We ran r2SCAN on Pt4Si3Ge in Pm ((001) biaxial strain, ε = +1.5%) and found that its lattice constant a is 5.754 Å, its lattice constant b is 3.678 Å, its lattice constant c is 5.931 Å, its density is 12.40 g/cm³, its mean distance to the nearest neighbour is 2.428 Å and its shortest distance from Pt to its first shell of neighbours is 2.404 Å.

When the sodium lithium niobium oxide NaLiNb2O6 in R32 is calculated with SevenNet-0 (machine-learned potential) (remark: without LO-TO splitting), the highest zone-center phonon frequency is 861 cm⁻¹.

We ran PBE on the strontium zirconium oxide SrZrO3 in Imma and found that its calculated smallest direct gap is 3.752 eV.

We ran PET-OMat-S (machine-learned potential) on Mg6Zn2CN in P4/mmm ((100) biaxial strain, ε = -0.8%) and found that its energy relative to the unstrained cell is 0.923 meV/atom and its mean in-plane stress, positive in tension is -1.153 GPa.

We ran rev-vdW-DF2 on tetragonal WSi2 and found that its volume is 14 Å³ per atom. Experimentally, WSi2 (I4/mmm) has a volume of 13.48 Å³/atom (diffraction).

When the gallium aluminum nitride GaAlN2 in F-43m is calculated with PET-OMAD-S (machine-learned potential), the energy relative to the P-4m2 order is 3.763 meV/atom.

We ran PET-OMat-S (machine-learned potential) on Sb2FeGaO6 in R3 ((0001) biaxial strain, ε = -1%) and found that its energy relative to the unstrained cell is 1.972 meV/atom and its mean in-plane stress, positive in tension is -2.425 GPa.

When the bismuth nickel selenide BiNiSe3 in C2/m (P = 4.5 GPa) is calculated with rVV10, the density of states within about 0.2 eV of the Fermi level is 0.499 states/eV per atom.

When the zirconium hafnium oxide ZrHfO4 in I-4m2 ((001) biaxial strain, ε = +1.5%) is calculated with PBEsol, the lattice constant a is 4.047 Å, the lattice constant c is 10.37 Å, the density is 6.527 g/cm³, the mean distance to the nearest neighbour is 2.078 Å, the shortest distance from Hf to its first shell of neighbours is 2.074 Å and the longest distance from Hf to its first shell of neighbours is 2.099 Å.

When Pt7NiGe4Si4 in Pm ((001) biaxial strain, ε = +1.5%) is calculated with SCAN, the density of states within about 0.4 eV of the Fermi level is 0.268 states/eV per atom.

We ran r2SCAN on LaSc2N3 in P-3m1 and found that its shear modulus (Hill average) is 109.2 GPa, its Young's modulus (Hill average) is 269.8 GPa, its elastic constant C11 is 295.1 GPa, its elastic constant C12 is 99.71 GPa and its elastic constant C13 is 92.68 GPa.

We ran rev-vdW-DF2 on the hafnium telluride HfTe2 in P-3m1 (+1.2% uniaxial deformation along [0001]) (remark: without LO-TO splitting) and found that its highest zone-center phonon frequency is 172 cm⁻¹.